Simulation summary

According to DFT (r2SCAN), NaCa$_{14}$Ru(O$_2$)$_{16}$ (space group C2/m) has a formation energy from the elements of -1.92 eV per atom. According to r²SCAN+U, orthorhombic LaFeO$_3$ has a formation energy from the elements of -2.85 eV per atom. In the lab, LaFeO3 (Pnma) shows a formation enthalpy of -1374 kJ/mol (298 K). At the DFT (r2SCAN) level, Na$_2$Nb$_6$C$_3$O$_6$ (space group P6$_3$/mcm) shows a formation energy from the elements of -1.84 eV per atom. According to DFT (r2SCAN), La2RhCu2 (space group Cmcm) has a formation energy from the elements of -0.42 eV per atom. At the r²SCAN+rVV10 level, Co$_2$PdTa$_4$Se$_{12}$ (space group C2/m) shows a formation energy from the elements of -0.77 eV per atom. At the r²SCAN+rVV10 level, SrBiMgSbO6 (space group R3) shows a formation energy from the elements of -2.27 eV per atom. At the r²SCAN+rVV10 level, La3Zn22 (space group I41/amd) shows a formation energy from the elements of -0.31 eV per atom. Experiment gives it a formation enthalpy of -0.2684 eV/atom (powder, 298 K, solution calorimetry in liquid tin). At the r²SCAN+rVV10 level, TlAgCd$_2$S$_4$ (space group Pmn2$_1$) shows a formation energy from the elements of -0.49 eV per atom. At the DFT (r2SCAN) level, SmThGe$_2$ (space group Amm2) shows a formation energy from the elements of -0.87 eV per atom. According to hybrid DFT (HSE06), PbSi$_2$O$_5$ (space group Pnna) has a formation energy from the elements of -2.44 eV per atom. At the r²SCAN+rVV10 level, Rh$_2$Ge$_3$Te$_3$ (space group Pca2$_1$) shows a formation energy from the elements of -0.37 eV per atom. At the r²SCAN+rVV10 level, Na$_4$Pd$_3$Ge$_4$ (space group P4/mnc) shows a formation energy from the elements of -0.12 eV per atom. According to hybrid DFT (HSE06), ThZr$_2$O$_6$ (space group C2/m) has a formation energy from the elements of -3.69 eV per atom. At the DFT (r2SCAN) level, BeB144O23 (space group Cm) shows a formation energy from the elements of -0.70 eV per atom. At the r²SCAN+rVV10 level, CsScTe$_4$ (space group I4$_1$/a) shows a formation energy from the elements of -0.76 eV per atom. According to DFT-PBEsol, Ca$_8$GaGe$_3$ (space group Pm$\bar{3}$m) has a formation energy from the elements of -0.50 eV per atom. According to r²SCAN+rVV10, Cu$_2$HgGeTe$_2$S$_2$ (space group Fmm2) has a formation energy from the elements of -0.20 eV per atom. According to r²SCAN+rVV10, ZnThN$_2$ (space group R$\bar{3}$m) has a formation energy from the elements of -1.08 eV per atom. At the DFT (r2SCAN) level, BaZnGe (space group P6$_3$/mmc) shows a formation energy from the elements of -0.60 eV per atom. At the DFT (r2SCAN) level, L10 Ni$_2$FeGa shows a formation energy from the elements of -0.23 eV per atom. According to DFT (r2SCAN), Ra$_4$CuAsS$_3$ (space group P$\bar{3}$m1) has a formation energy from the elements of -1.75 eV per atom. According to DFT-PBEsol, HfPd$_2$Ag$_2$ (space group Cmmm) has a formation energy from the elements of -0.46 eV per atom. According to DFT (r2SCAN), Hf$_8$Zr$_8$C$_{12}$F$_9$ (space group P$\bar{3}$m1) has a formation energy from the elements of -1.92 eV per atom. At the DFT (r2SCAN) level, Mn$_2$Co$_5$Si$_{12}$ (space group P4/mmm) shows a formation energy from the elements of -0.34 eV per atom.